r2SCAN meta-GGA run on Al4Ge2NiY (space group #166) finished: EFG tensor eigenvalue Vzz for Ge = -0.06 ×10²¹ V/m², EFG asymmetry parameter η at the Ge site = 0.00, Ge quadrupolar coupling magnitude = 0.287 MHz, highest Ge NQR frequency = 0.048 MHz
r2SCAN meta-GGA run on Ca5Ga (space group #123) finished: free-carrier plasma frequency = 3.55 eV, square root of the mean-square Fermi velocity = 4.51 ×10⁵ m/s, ρ·λ = 20.1 ×10⁻¹⁶ Ω m², lowest free-carrier plasma energy = 3.44 eV, largest principal value of ωp = 3.75 eV, best-axis ρλ = 17.2 ×10⁻¹⁶ Ω m²
r2SCAN meta-GGA run on AgLa3N3 (space group #123) finished: nitrogen 2p occupation number per atom = 4.0, EF-referenced center of mass of the occupied N 2p partial DOS = -2.72 eV
r2SCAN+rVV10 run on C5H3ClCuN2O2 (space group #57) finished: volume = 11.3 Å3/atom; vs experiment: volume 11.73 Å³/atom (298 K, diffraction)
r2SCAN+rVV10 run on S8TaTi3 (space group #166) finished: σ_abs/V for a small spherical nanoparticle in water at λ = 400–700 nm = 18 μm²/μm³, σ_abs/V for a small spherical nanoparticle in water at λ = 700–1350 nm = 4.1 μm²/μm³
r2SCAN meta-GGA run on CaLa2Pd4Sb3 (space group #115) finished: DOS at the Fermi level = 0.33 per eV per atom
r2SCAN+rVV10 run on Cl6HgRbSc (space group #163) finished: volume = 30.5 Å3/atom
r2SCAN+rVV10 run on AgAuBa2Bi2 (space group #187) finished: average QTAIM atomic volume of Ba = 28.6 Å3, average QTAIM atomic volume of Ag = 27.5 Å3, average QTAIM atomic volume of Au = 31.6 Å3, average QTAIM atomic volume of Bi = 39.2 Å3
r2SCAN meta-GGA run on Ni8RhSc3 (space group #160) finished: DOS at the Fermi level = 0.82 per eV per atom
r2SCAN meta-GGA run on Cs2H6IrNa (space group #164) finished: E(VB) − E(VB−1) = 0.00 eV
r2SCAN+rVV10 run on FrLiMnS2 (space group #119) finished: formation enthalpy = -1.40 eV atom⁻¹
HSE06 hybrid DFT run on Cs5FeO5RbZn (space group #8) finished: calculated Eg^dir = 2.64 eV
r2SCAN+U run on Cs2F12SrV3 (space group #12) finished: volume = 16.7 Å3/atom
r2SCAN meta-GGA run on Au4GaZn8 (space group #25) finished: minimum Au–Zn interatomic distance = 2.61 Å, minimum Zn–Ga interatomic distance = 2.62 Å, distance between nearest zinc atoms = 2.62 Å, distance between nearest gold atoms = 2.75 Å
r2SCAN meta-GGA run on B3Ir2Mg4 (space group #12) finished: single-crystal elastic constant C44 = 50.0 GPa, single-crystal elastic constant C55 = 90.2 GPa, single-crystal elastic constant C66 = 26.1 GPa, single-crystal elastic constant C15 = 8.7 GPa, single-crystal elastic constant C25 = -20.7 GPa, single-crystal elastic constant C35 = -79.5 GPa
r2SCAN meta-GGA run on Ga2RuSc5 (space group #55) finished: volume = 19.7 Å3/atom
r2SCAN meta-GGA run on CuZn7 (space group #187) finished: volume = 13.6 Å3/atom
r2SCAN meta-GGA run on LaNaO8Tc2 (space group #82) finished: mean net atomic charge of Na from Bader analysis = 0.91 e, mean net atomic charge of La from Bader analysis = 2.28 e, mean net atomic charge of Tc from Bader analysis = 2.44 e, mean net atomic charge of O from Bader analysis = -1.01 e
r2SCAN meta-GGA run on Ba2CaPt2 (space group P4/mbm) finished: DOS at the Fermi level (SOC included) = 0.25 per eV per atom
r2SCAN+U run on Co2Mn5O21Sr9 (space group #15) finished: single-crystal elastic constant C46 = -2.5 GPa
r2SCAN meta-GGA run on Au2BaLaZn2 (space group #164) finished: barium 5p occupation number per atom = 6.0, EF-referenced center of mass of the occupied Ba 5p partial DOS = -14.07 eV, lanthanum 5d occupation number per atom = 2.6, EF-referenced center of mass of the occupied La 5d partial DOS = -2.48 eV, lanthanum 4f occupation number per atom = 0.2, EF-referenced center of mass of the occupied La 4f partial DOS = -2.06 eV
r2SCAN meta-GGA run on Fr3LiPb4 (space group #63) finished: lead 6s occupation number per atom = 1.7, occupied Pb 6s band centre relative to the VBM = -7.83 eV, lead 6p occupation number per atom = 2.9, occupied Pb 6p band centre relative to the VBM = -1.35 eV
r2SCAN meta-GGA run on NpO6PtRb2 (space group #139) finished: magnetisation μ0M = 0.069 T, spin polarization at the Fermi level = -86 %
r2SCAN meta-GGA run on NdScSi (space group #139) finished: L* value = 74, colour parameter a* = 2, CIELAB yellow-blue coordinate b* = 1, C*ab = 3
r2SCAN+rVV10 run on GaHf2Te4 (space group #12) finished: Hf quadrupolar coupling magnitude = 778 MHz, highest Hf NQR frequency = 167 MHz
r2SCAN shifted to the HSE06 gap run on Cs3NdMo3O12 (space group Pnma) (remark: 4f levels left out) finished: direct absorption edge (α = 1 μm⁻¹) = 5.42 eV, calculated absorption onset energy minus bandgap = 0.15 eV, direct absorption edge (α = 10 μm⁻¹) = 5.89 eV, direct-transition absorption coefficient α(589 nm) = 0.00 per μm, ideal PCE at 0.5 μm absorber thickness (direct transitions only) = 0.0 %
r2SCAN+rVV10 shifted to the HSE06 gap run on BaCu2Se4Sn (space group #23) finished: calculated absorption onset energy minus bandgap = 0.72 eV, direct absorption edge (α = 10 μm⁻¹) = 2.52 eV, direct-transition absorption coefficient α(589 nm) = 1.2 per μm, ideal PCE at 0.5 μm absorber thickness (direct transitions only) = 18.6 %
r2SCAN meta-GGA run on La3Rh8Au (space group R-3m) finished: unscreened Drude plasma energy = 3.43 eV, minimum Drude plasma frequency over polarization directions = 2.31 eV, lowest plasmon frequency = 10.46 eV, quasi-static Q_LSPR (−ε1/ε2) at 633 nm = 0.36, solar energy absorption of an opaque layer = 36 %, T_vis of a 10 nm film = 19 %
r2SCAN+rVV10 run on yellow-phase I3RbSn (space group #62) finished: average QTAIM atomic volume of Rb = 30.0 Å3, average QTAIM atomic volume of Sn = 25.5 Å3, average QTAIM atomic volume of I = 50.3 Å3
r2SCAN meta-GGA run on Ag6GaIn5 (space group #71) finished: hyperbolic window width = 0.00 eV, ⟨ε2^inter⟩ (800–2500 nm) = 20
r2SCAN+U run on Ca3Cr2Si3O12 (space group Ia-3d) finished: average QTAIM atomic volume of Ca = 11.0 Å3, average QTAIM atomic volume of Cr = 7.7 Å3, average QTAIM atomic volume of Si = 2.9 Å3, average QTAIM atomic volume of O = 13.3 Å3
r2SCAN+rVV10 run on PSe2Sn6Te3 (space group #12) finished: free-carrier plasma frequency = 3.90 eV, square root of the mean-square Fermi velocity = 7.72 ×10⁵ m/s, ρ·λ = 26.4 ×10⁻¹⁶ Ω m², lowest free-carrier plasma energy = 3.70 eV, largest principal value of ωp = 4.17 eV, best-axis ρλ = 23.4 ×10⁻¹⁶ Ω m²